Simulation summary

Task: estimate the RPBE result for GeSi<sub>3</sub>O<sub>8</sub> (space group C2) (+2% equibiaxial strain in (001)).
Answer: directional harmonic mean hole mass ⟨1/m<sub>h</sub>*⟩⁻¹ 2.401 m0

Q: What does r2SCAN give for TiTa<sub>2</sub>Nb<sub>2</sub>N<sub>5</sub> (titanium tantalum niobium nitride) (space group R3m)?
A: The electronic DOS in a window of about ±0.2 eV centered on the Fermi energy is 0.443 states/eV per atom.

Q: What does r2SCAN give for Pb<sub>2</sub>SnSe<sub>3</sub> (lead tin selenide) (space group P-3m1)?
A: The calculated E<sub>g</sub> is 0.28 eV.
Measurements on Pb2SnSe3 (alloy, Fm-3m) find a band gap of 0.1 eV (film, doped, 2 K, infrared Landau-level magneto-spectroscopy).

Task: estimate the LDA result for AgSbO<sub>2</sub> (space group P4mm).
Answer: calculated E<sub>g</sub> 0.49 eV

Task: estimate the r2SCAN+D3(BJ)-ATM result for LaBiAl<sub>2</sub>O<sub>6</sub> (lanthanum bismuth aluminum oxide) (space group R32) (-1% equibiaxial strain in (0001)).
Answer: E<sub>strained</sub> − E<sub>unstrained</sub> 3.197 meV atom⁻¹ and avg. in-plane stress (+ = tension) -4.836 GPa

Task: estimate the PBEsol result for ZrTaGe2Si2 (space group C2).
Answer: electronic DOS in a window of about ±0.2 eV centered on the Fermi energy 0.255 states/eV per atom

Q: What does PBEsol give for Hf5SnN6 (space group C2/m)?
A: The cell volume per atom is 12.1 Å³/atom.

Task: estimate the r2SCAN result for 211 MAX phase Ti<sub>2</sub>AlC (12 GPa).
Answer: lowest optical-branch frequency at the BZ center (negative for an imaginary mode) 111.5 cm⁻¹

Task: estimate the PBE result for Ta<sub>4</sub>Nb<sub>4</sub>As<sub>3</sub>P<sub>5</sub> (space group Pm) (uniaxial strain ε = +1.6% along [100]).
Answer: unit-cell parameter a 6.895 angstrom, b 3.368 angstrom, lattice parameter c 11.49 angstrom, density 9.182 g/cm³, average nearest-neighbor distance 2.555 angstrom and shortest bond length from Ta to its first coordination sphere 2.522 angstrom

Q: What does PBE+D3(BJ) give for CdSn<sub>3</sub>O<sub>4</sub> (cadmium tin oxide) (space group P4mm)?
A: The average electron effective mass is 0.93 m0.

Task: estimate the vdW-DF-cx result for WPt2 (space group Immm).
Answer: electronic DOS in a window of about ±0.2 eV centered on the Fermi energy 0.558 states/eV per atom and mean Fermi speed 5.617 10⁵ m/s

Task: estimate the LDA result for Sc2Ge2Te5 (space group P-3m1) (at 4 GPa) (remark: doubtful: the gap is so narrow that the bands may be crossed or inverted).
Answer: calculated direct band gap 0.320 eV